Computed values

A 2D form of Sn₃Ge₅S₃Se₅ was studied in optB88-vdW (remark: doubtful), where its electron affinity equals 4.1 eV.
Within PBE, LaBi2FeO6 (space group R3) is found to have a formation energy of -1.6 eV/atom.
Within PBE, molybdenum tungsten oxide (MoWO₅) (space group I4mm, tetragonal) is found to have a density of states at the Fermi level of 0.410 states/eV per atom.
A 2D form of V₂GeO₂ was studied in BLYP, where its density of states within about 0.2 eV of the Fermi level equals 0.625 states/eV per atom, its spin polarisation near the Fermi level equals 61.50 % and its largest spin moment on one atom equals 1.680 μB.
W₃NbS₄Te₄ (space group P3m1, trigonal) was studied in r2SCAN+D3(BJ), where its volume equals 22 Å³/atom.
Co3Cu3Cd2N2 (space group P-4m2) (+1.6% biaxial strain in the (001) plane) was studied in r2SCAN (remark: doubtful), where its energy relative to the unstrained cell equals 5.211 meV/atom and its mean in-plane stress, positive in tension equals 4.388 GPa.
Within r2SCAN, bcc molybdenum (9 GPa) is found to have a volume of 15 Å³/atom. As measured, Mo (Im-3m) at ambient pressure has a volume of 15.59 Å³/atom (diffraction).
NbP (niobium phosphide) (space group P6̄m2, hexagonal) was studied in PW91, where its density of states within about 0.2 eV of the Fermi level equals 0.292 states/eV per atom and its mean Fermi velocity equals 3.093 10⁵ m/s.
osbornite (titanium nitride) was studied in PBE, where its density of states within about 0.2 eV of the Fermi level equals 0.429 states/eV per atom, its mean Fermi velocity equals 6.954 10⁵ m/s, its shear modulus (Hill average) equals 189.2 GPa, its Young's modulus (Hill average) equals 462.5 GPa, its elastic constant C11 equals 584.4 GPa and its elastic constant C12 equals 124.0 GPa. As measured, TiN (Fm-3m) has a shear modulus of 210 GPa (polycrystal, 298 K), a Young's modulus of 345 GPa, a C11 of 625 GPa (cubic) and a C12 of 165 GPa (cubic).
Y2SiGeO7 (space group Cm) was studied in r2SCAN, where its electron effective mass equals 0.49 m_e.
Within PBE+D4, cubic lanthanum aluminate (space group Pm3̄m, cubic) (-2% [110] uniaxial strain) is found to have a calculated smallest direct gap of 3.264 eV. Experiment gives unstrained LaAlO3 (perovskite, R-3c) a band gap of 5.6 eV.
Within r2SCAN, magnesium titanium oxide (MgTi₂O₄) (space group Fd3̄m, cubic) is found to have a calculated band gap of 0.0 eV.
Zr4VC5 (space group R-3m) (-1.5% biaxial strain in the (0001) plane) was studied in PBEsol, where its strain normal to the (0001) plane equals 0.926 %.
Within PBEsol, GdCoNi₄ intermetallic (space group Cmmm, orthorhombic) (+1.5% uniaxial deformation along [100], cell otherwise fixed) is found to have a density of states within about 0.2 eV of the Fermi level of 1.211 states/eV per atom, a spin polarisation near the Fermi level of -55.33 %, a largest spin moment on one atom of 6.718 μB, an energy relative to the unstrained cell of 2.162 meV/atom and a uniaxial stress, positive in tension of 3.426 GPa.
WMo3 (space group P4/mmm) was studied in EAM (force field), where its bulk modulus equals 295 GPa.
Within rev-vdW-DF2, Al2PSb (space group P-4m2) (+2.4% uniaxial strain along [100]) (remark: without LO-TO splitting) is found to have a highest zone-center phonon of 372 cm-1.